Simulation summary

We ran HSE on AuBiTe (C2/c) (+2.4% biaxial strain in the (001) plane) and found that its unit cell dimension a is 12.46 Å, its lattice parameter b is 4.846 Å, its mass density is 9.610 g/cm3, its nearest-neighbor distance averaged over all atoms is 2.752 Å, its min. Au–1NN distance is 2.730 Å and its distance from Au to its farthest first-shell neighbor is 3.476 Å.
We ran r²SCAN+D3(BJ) on triclinic C12H10Cl2HgN2O4 (P-1) (at 1.5 GPa) and found that its unit cell dimension a is 3.653 Å, its lattice parameter b is 6.261 Å, its lattice parameter c is 14.25 Å, its mass density is 2.725 g/cm3, its nearest-neighbor distance averaged over all atoms is 1.264 Å and its min. N–1NN distance is 1.327 Å. As measured, C12H10Cl2HgN2O4 (P-1) has a = 3.83, b = 6.563, c = 14.583 Å (single crystal, 298 K, single-crystal X-ray diffraction, on the paper's own axes).
We ran HSE on triclinic Hg2Cu4SiGeS4Se4 (P1) (-2.4% biaxial strain in the (010) plane) and found that its unit cell dimension a is 6.514 Å, its lattice parameter b is 6.839 Å, its lattice parameter c is 7.779 Å, its mass density is 6.001 g/cm3, its nearest-neighbor distance averaged over all atoms is 2.286 Å and its min. Hg–1NN distance is 2.548 Å.
We ran GGA-PBEsol on triclinic SnHg2GeSb3P (P1) and found that its unit cell dimension a is 6.242 Å, its lattice parameter b is 6.281 Å, its lattice parameter c is 7.508 Å, its mass density is 6.814 g/cm3, its nearest-neighbor distance averaged over all atoms is 2.546 Å and its min. Sb–1NN distance is 2.651 Å.
We ran GGA-PBEsol on rhombohedral AlInS3 (R3c) (+1% biaxial strain in the (0001) plane) and found that its unit cell dimension a is 6.360 Å, its lattice parameter c is 16.69 Å, its mass density is 4.056 g/cm3, its nearest-neighbor distance averaged over all atoms is 2.433 Å, its min. Al–1NN distance is 2.406 Å and its distance from Al to its farthest first-shell neighbor is 2.490 Å.
When NbW3Mo (Fmm2) (+3% uniaxial strain along [010]) is calculated with r²SCAN, the unit cell dimension a is 3.166 Å, the lattice parameter b is 4.644 Å, the lattice parameter c is 22.36 Å, the mass density is 14.96 g/cm3, the nearest-neighbor distance averaged over all atoms is 2.719 Å and the min. Mo–1NN distance is 2.698 Å.
When rhombohedral HgZrS2 (R-3m) is calculated with r²SCAN, the unit cell dimension a is 3.663 Å, the lattice parameter c is 26.88 Å, the mass density is 5.679 g/cm3 and the nearest-neighbor distance averaged over all atoms is 2.841 Å.
We ran HSE on BiNbO4 (Cmc21) (-1.5% biaxial strain in the (001) plane) and found that its unit cell dimension a is 3.834 Å, its lattice parameter b is 14.92 Å, its lattice parameter c is 5.734 Å, its mass density is 7.408 g/cm3, its nearest-neighbor distance averaged over all atoms is 1.994 Å and its min. O–1NN distance is 1.827 Å. As measured, unstrained BiNbO4 (phase not stated) has a density of 7.297 g/cm³ (from XRD lattice parameters).